Experimentally, N2 (Pa-3) has an optical gap of 8.5 eV (film, 6 K, VUV absorption). Within rVV10, N in C222₁ (at 1 GPa) is found to have a calculated electronic band gap of 6.75 eV.
HfMoN₆Zr₄ in P3m1 was studied in DFT-r2SCAN, where its basal-plane resistivity due to electron-phonon scattering at 300 K equals 130.7 micro-ohm cm, its phonon-limited resistivity along the c axis at 300 K equals 140.4 micro-ohm cm, its electron-phonon coupling constant λ equals 0.924 and its average distance an electron travels between collisions at 300 K equals 3.577 nm.
Cl₆Li₂RbY in R-3 was studied in SG4 (remark: without LO-TO splitting), where its maximum zone-center phonon frequency (no LO-TO splitting) equals 323 cm^-1.
Within DFT-HSE06, Pd₃Se₄V in P-43m (on the lattice of VNi3Se4) is found to have a calculated electronic band gap of 0.00 eV.
Ti4NiPd in Cmmm was studied in DFT-PBEsol (remark: without LO-TO splitting), where its maximum zone-center phonon frequency (no LO-TO splitting) equals 320 cm^-1.
Y3Ru2In in P4/mmm (+1% biaxial strain in the (110) plane) was studied in DFT-PBEsol, where its D(E) averaged from about 0.2 eV below to about 0.2 eV above EF equals 0.535 states/eV per atom, its strain energy Es equals 1.631 meV/atom and its average in-plane stress (σxx + σyy)/2 (tensile > 0) equals 1.219 GPa.
ordered Cd₀.₅Zn₀.₅Te in Pmm2 (-2% biaxial strain in the (001) plane) was studied in bond-order (force field), where its strain energy Es equals 3.548 meV/atom and its average in-plane stress (σxx + σyy)/2 (tensile > 0) equals -0.954 GPa.
AsKLi₂ in Pmmn was studied in PET-OMat-S (machine-learned potential), where its highest phonon frequency at q = 0 for the cell used in the calculation equals 426.2 cm^-1.
Ru2PtGa4 in I4/mmm was studied in PBEsol+DMFT, where its largest screened d-shell local moment in the paramagnetic phase equals 0.077 μ_B, its largest instantaneous d-electron local moment equals 1.432 μ_B and its quasiparticle mass enhancement 1/Z equals 1.093.
Ba₂N₂Te in C2/m was studied in rev-vdW-DF2, where its E_form equals -1.10 eV/atom.
V in Pm-3n was studied in DFT-PBEsol, where its D(E) averaged from about 0.4 eV below to about 0.4 eV above EF equals 1.397 states/eV per atom and its highest phonon frequency at q = 0 for the cell used in the calculation equals 321.1 cm^-1.
epsilon1-Cu3Ge in Pmmn (+3% biaxial strain in the (010) plane) was studied in DFT-PBEsol, where its minimum optical phonon frequency ω_min at the Γ point (imaginary modes negative) equals 89.88 cm^-1.
HfZr3Pt8 in Immm was studied in DFT-r2SCAN, where its V/N equals 17.4 Å³/atom.
Within r2SCAN+D3(BJ), AlGa₂NO₇ in Cm is found to have a calculated electronic band gap of 3.03 eV.
Within DFT-HSE06, Li2ThGeSe3S in Pm is found to have a mean nearest-neighbour (NN) distance of selenium for a coordination number of 6 of 2.860 angstrom and a mean nearest-neighbour (NN) distance of sulfur for a coordination number of 6 of 2.805 angstrom.
Within PET-OMat-S (machine-learned potential), AsLa₆PSe₄ in C2/m is found to have a minimum optical phonon frequency ω_min at the Γ point (imaginary modes negative) of 73.73 cm^-1.
Within TM, AuPd in P-6m2 is found to have a calculated electronic band gap of 0.00 eV.
Within PBEsol+D3, B₂NP in Pmn2₁ (-0.75% uniaxial strain along [010]) is found to have a V/N of 8.5 Å³/atom.
Within DFT-PBEsol, Hf3TaCN3 in P3m1 is found to have a minimum optical phonon frequency ω_min at the Γ point (imaginary modes negative) of 81.42 cm^-1, a basal-plane resistivity due to electron-phonon scattering at 300 K of 52.34 micro-ohm cm, a phonon-limited resistivity along the c axis at 300 K of 20.03 micro-ohm cm, an electron-phonon coupling constant λ of 0.350 and an average distance an electron travels between collisions at 300 K of 7.016 nm.
ordered SnS₀.₇₅Se₀.₂₅ in P4/mmm was studied in DFT-r2SCAN, where its V/N equals 25.1 Å³/atom.
Sb2Se2Te in R-3m (+1.5% shear strain between [11-20] and [0001]) was studied in DFT (LDA), where its minimum optical phonon frequency ω_min at the Γ point (imaginary modes negative) equals 58.19 cm^-1.
In the lab, CdCN2 (R-3m) shows a volume of 13.10 Å³/atom (diffraction). CdCN2 in R-3m was studied in PET-OMat-S (machine-learned potential), where its V/N equals 13.7 Å³/atom.
AgMgSn₂Sr in I-4m2 was studied in PET-OMat-S (machine-learned potential) (remark: without LO-TO splitting), where its maximum zone-center phonon frequency (no LO-TO splitting) equals 222 cm^-1.
AlTi₄ in I4/m was studied in DFT-PBEsol, where its V/N equals 16.3 Å³/atom.
Within DFT (LDA), Ca₃S₂Te in P-3m1 (remark: doubtful: it includes the strain energy of another functional's geometry) is found to have an E_form of -2.17 eV/atom.
Within SevenNet-0 (machine-learned potential), Al₂CaCu₂Sc in P-3m1 is found to have a second-order elastic constant C44 of 18.95 GPa, a Poisson's ratio (Hill) of 0.321, a polycrystalline P-wave velocity of 4.919 km/s, a S-wave velocity of the polycrystalline material of 2.528 km/s and an elastic Debye temperature θD of 315.3 K.
Within DFT-PBEsol, Cs₂F₆Pd in Fm-3m is found to have a shear modulus (VRH average) of 7.13 GPa, a Young's modulus (Voigt–Reuss–Hill average) of 18.81 GPa, a second-order elastic constant C11 of 26.78 GPa, a second-order elastic constant C12 of 12.53 GPa and a second-order elastic constant C44 of 7.14 GPa.
ordered Sr₀.₇₅Ca₀.₂₅F₂ in I4/mmm was studied in r2SCAN+D3(BJ)-ATM, where its E_form equals -4.27 eV/atom.
Within DFT-PBEsol, BeMgTe₄Zn₂ in P3m1 is found to have a calculated minimum direct energy gap of 1.652 eV.
Within DFT-r2SCAN, Au₄Ga₃ in I4/mmm (remark: without LO-TO splitting) is found to have a maximum zone-center phonon frequency (no LO-TO splitting) of 233 cm^-1.
Within r2SCAN+SOC, GaAl3 in Cmmm is found to have a V/N of 16.1 Å³/atom.
Within DFT-r2SCAN, Cu2MgGeTe4 in I-4 is found to have a bulk modulus B of 49 GPa.